DFT results

Q: What does rVV10 give for NbMn2O6 (No. 12)?
A: The electronic DOS in a window of about ±0.2 eV centered on the Fermi energy is 0.570 states/eV per atom, the DOS spin polarization near E_F is -66.73 %, the modulus of rigidity (Hill average) is 36.96 GPa, the Hill Young's modulus E_H is 91.57 GPa, the largest local spin magnetic moment μ_spin is 2.225 μ_B and the Hill-averaged Poisson ratio is 0.239.

Task: estimate the DFT-LDA result for B2 RuGa (No. 221) (biaxial ε_∥ = +1.5%, (001) plane).
Answer: electronic DOS in a window of about ±0.2 eV centered on the Fermi energy 0.905 states/eV per atom and average v_F 4.810 10⁵ m/s

Q: What does r2SCAN+rVV10 give for Ag3LaZr2 (No. 123)?
A: The electronic DOS in a window of about ±0.2 eV centered on the Fermi energy is 1.093 states/eV per atom.

Q: What does optB88-vdW give for FeTa2TeS5 (No. 8)?
A: The electronic DOS in a window of about ±0.2 eV centered on the Fermi energy is 0.398 states/eV per atom, the DOS spin polarization near E_F is -56.72 % and the largest local spin magnetic moment μ_spin is 2.128 μ_B.

Task: estimate the WC result for Ta2VWN4 (No. 156) (biaxial ε_∥ = -3.6%, (0001) plane).
Answer: electronic DOS in a window of about ±0.2 eV centered on the Fermi energy 0.233 states/eV per atom

Q: What does rev-vdW-DF2 give for Ti2PdNiSi4 (No. 6) (under uniaxial strain of -1.2% in the [010] direction)?
A: The electronic DOS in a window of about ±0.2 eV centered on the Fermi energy is 0.409 states/eV per atom.

Task: estimate the DFT-LDA result for TaNbSe (P4mm) (on the lattice of TaNbS).
Answer: electronic DOS in a window of about ±0.2 eV centered on the Fermi energy 0.498 states/eV per atom

Task: estimate the SOGGA result for ordered CuGa0.2Al0.8 (No. 123) (remark: doubtful).
Answer: electronic DOS in a window of about ±0.2 eV centered on the Fermi energy 0.233 states/eV per atom

Q: What does HSEsol give for ScSi2 (No. 63) ([010], [100] shear strain component = +3%)?
A: The electronic DOS in a window of about ±0.2 eV centered on the Fermi energy is 0.289 states/eV per atom, the elastic strain energy is 4.454 meV atom⁻¹ and the shearing stress is 2.866 GPa.

Task: estimate the r2SCAN+SOC result for Rh3Cu2 (No. 166).
Answer: electronic DOS in a window of about ±0.2 eV centered on the Fermi energy 1.032 states/eV per atom

Q: What does GGA-PBEsol give for Hf5Co (No. 65)?
A: The electronic DOS in a window of about ±0.2 eV centered on the Fermi energy is 1.248 states/eV per atom.

Task: estimate the WC result for Hf3CrN4 (No. 166).
Answer: electronic DOS in a window of about ±0.2 eV centered on the Fermi energy 0.263 states/eV per atom, DOS spin polarization near E_F -22.60 % and largest local spin magnetic moment μ_spin 1.997 μ_B

Task: estimate the vdW-DF-cx result for TiCoAgAl (No. 119).
Answer: electronic DOS in a window of about ±0.2 eV centered on the Fermi energy 0.922 states/eV per atom and average v_F 2.259 10⁵ m/s

Task: estimate the vdW-DF3-opt2 result for La2Cr2CSi2 (No. 139).
Answer: electronic DOS in a window of about ±0.2 eV centered on the Fermi energy 0.894 states/eV per atom

Task: estimate the LAK result for V2MoAl (P42/mmc).
Answer: electronic DOS in a window of about ±0.2 eV centered on the Fermi energy 1.395 states/eV per atom

Q: What does r²SCAN give for Mn2PdNiSb2 (No. 160) (biaxial ε_∥ = +2%, (0001) plane)?
A: The electronic DOS in a window of about ±0.2 eV centered on the Fermi energy is 0.307 states/eV per atom, the DOS spin polarization near E_F is 42.24 % and the largest local spin magnetic moment μ_spin is 4.066 μ_B.

Q: What does GGA-PBEsol give for Cs2LiVI6 (P-3m1)?
A: The electronic DOS in a window of about ±0.2 eV centered on the Fermi energy is 0.660 states/eV per atom, the DOS spin polarization near E_F is 100 % and the largest local spin magnetic moment μ_spin is 1.871 μ_B.

Task: estimate the MS-B86bl result for Cd2WMoN4 (No. 187).
Answer: electronic DOS in a window of about ±0.2 eV centered on the Fermi energy 0.141 states/eV per atom

Q: What does HSE give for Ag2Zn3In3 (R32) (on the lattice of Ag2Zn3Al3)?
A: The electronic DOS in a window of about ±0.2 eV centered on the Fermi energy is 0.116 states/eV per atom.

Q: What does BEEF-vdW give for Mg3Y2Co2 (No. 65) ([100], [010] shear strain component = +2.4%)?
A: The electronic DOS in a window of about ±0.2 eV centered on the Fermi energy is 0.756 states/eV per atom, the elastic strain energy is 1.274 meV atom⁻¹ and the shearing stress is 0.779 GPa.

Task: estimate the GGA-PBEsol result for Co7In (Fm-3m) (at 2.5 GPa).
Answer: electronic DOS in a window of about ±0.2 eV centered on the Fermi energy 1.535 states/eV per atom, DOS spin polarization near E_F -74.75 % and largest local spin magnetic moment μ_spin 1.615 μ_B

Q: What does r2SCAN+SOC give for Fe3Si (Fm-3m) (-2.4% uniaxial strain along [001])?
A: The electronic DOS in a window of about ±0.2 eV centered on the Fermi energy is 0.702 states/eV per atom, the largest local spin magnetic moment μ_spin is 2.570 μ_B and the maximum magnitude of the site-projected orbital moment is 0.040 μ_B.
In the lab, unstrained Fe3Si (DO3 ordered, Fm-3m) shows an ordered moment of 1.35 μB (for Fe, polarized neutron diffraction).

Task: estimate the HSE result for CaLaSe2 (No. 123).
Answer: electronic DOS in a window of about ±0.2 eV centered on the Fermi energy 0.256 states/eV per atom, average v_F 8.841 10⁵ m/s, modulus of rigidity (Hill average) 36.42 GPa, Hill Young's modulus E_H 91.68 GPa, elastic constant C11 110.2 GPa and elastic constant C12 62.38 GPa

Task: estimate the rSCAN result for 1T-MoS2 (P-3m1) (at 2 GPa).
Answer: electronic DOS in a window of about ±0.2 eV centered on the Fermi energy 0.393 states/eV per atom and average v_F 4.080 10⁵ m/s

Q: What does HSE06+D3(BJ) give for MoSe2 (No. 11) (biaxial ε_∥ = -3.6%, (001) plane)?
A: The electronic DOS in a window of about ±0.2 eV centered on the Fermi energy is 0.113 states/eV per atom.

Q: What does WC give for PtAuIn3 (No. 10)?
A: The electronic DOS in a window of about ±0.2 eV centered on the Fermi energy is 0.314 states/eV per atom.

Q: What does GGA-PBEsol give for Ba3TaS6 (No. 12)?
A: The electronic DOS in a window of about ±0.2 eV centered on the Fermi energy is 0.853 states/eV per atom.

Q: What does r²SCAN give for MgTaIr2 (P4/mmm)?
A: The electronic DOS in a window of about ±0.2 eV centered on the Fermi energy is 0.599 states/eV per atom and the average v_F is 4.682 10⁵ m/s.

Q: What does HSE give for Mn2SnAl (P4/mmm)?
A: The electronic DOS in a window of about ±0.2 eV centered on the Fermi energy is 0.430 states/eV per atom, the DOS spin polarization near E_F is -46.58 % and the largest local spin magnetic moment μ_spin is 3.576 μ_B.

Task: estimate the optPBE-vdW result for Y2RuZnC (No. 123) (biaxial ε_∥ = -2%, (100) plane).
Answer: electronic DOS in a window of about ±0.2 eV centered on the Fermi energy 0.327 states/eV per atom, elastic strain energy 16.44 meV atom⁻¹ and avg. in-plane stress (+ = tension) -7.106 GPa

Q: What does AM05 give for ordered V3Ge0.5Sn0.5 (No. 200) (at 6 gigapascals)?
A: The electronic DOS in a window of about ±0.2 eV centered on the Fermi energy is 1.489 states/eV per atom.

Q: What does r2SCAN-L give for Co5CuAl4 (No. 123)?
A: The electronic DOS in a window of about ±0.2 eV centered on the Fermi energy is 0.608 states/eV per atom.